Calculated properties

* SnGeO₂ in P4/nmm, #129: rev-vdW-DF2 hole mass (harmonic mean over directions) 1.076 m_e
* Ni₅Ga₂P in Pbam, #55: DFT (PBE) magnetic moment 0.0 μB/atom
* Cd2Zn4S3Te3 in Cm: r2SCAN+D3(BJ)-ATM (remark: doubtful) hole mass (harmonic mean over directions) 0.292 m_e
* Sc₆Y₂CN in Fm3̄m, #225, in the Sc₆In₂CN lattice: DFT (r2SCAN) density of states within about 0.2 eV of the Fermi level 1.487 states/eV per atom
* NaLiCl₂ in P4/mmm, #123, under biaxial strain of -1.5% in the (001) plane: DFT (r2SCAN) calculated smallest direct gap 6.261 eV
* BaPd₂Sb₂ in P4/mmm, #123, under biaxial strain of -2% in the (001) plane: DFT (r2SCAN) volume 25 Å³/atom
* hcp Pb: DFT (PBEsol) resistivity times mean free path, ρλ (along c) 8.191 10⁻¹⁶ Ω m²
* In₃GaTe₂Se₂ in Cm, #8, -0.5% axial strain in the [100] direction: vdW-DF-cx (remark: doubtful: the gap is so narrow that the bands may be crossed or inverted) calculated smallest direct gap 0.156 eV
* InGa₂Al₃N₆ in Cm, #8, uniaxial strain ∥ [001]: +1%, transverse dimensions constant: DFT (r2SCAN) hole mass (harmonic mean over directions) 0.742 m_e, energy relative to the unstrained cell 1.295 meV/atom, uniaxial stress, positive in tension 3.725 GPa
* Hg₄ZnSe₅ in R3m, #160: Stillinger-Weber (force field) shear modulus (Hill average) 19.86 GPa, Young's modulus (Hill average) 53.14 GPa, elastic constant C11 87.42 GPa, elastic constant C12 42.74 GPa, elastic constant C13 37.50 GPa, elastic constant C33 82.42 GPa
* Li4ZnCd3As4 in P-43m: DFT (PBE) lattice constant a 6.248 Å, density 4.969 g/cm³, mean distance to the nearest neighbour 2.672 Å, shortest distance from Zn to its first shell of neighbours 2.603 Å, longest distance from Zn to its first shell of neighbours 2.603 Å
* TaNbC₂ in R3̄m, #166, +2% axial strain in the [112̄0] direction: DFT (PBEsol) volume 11 Å³/atom
* alpha-quartz GeO₂ in P3₂21, #154: SevenNet-0 (machine-learned potential) volume 14 Å³/atom [measured: volume 13.53 Å³/atom (diffraction)]
* RuIr₃O₈ in C2/m, #12, +4.5% [001]/[100] shear strain: DFT-LDA density of states within about 0.4 eV of the Fermi level 0.453 states/eV per atom, energy relative to the unstrained cell 15.99 meV/atom, shear stress 11.11 GPa
* tolbachite (CuCl2) in C2/m: PET-OMat-S (machine-learned potential) (remark: doubtful: it includes the strain energy of another functional's geometry) formation energy -0.7 eV/atom [measured: formation enthalpy -223.6 kJ/mol]
* Si₉Ge₃N₁₆ in P1, #1, under biaxial strain of -1.5% in the (100) plane: HSE06@PBE calculated smallest direct gap 5.646 eV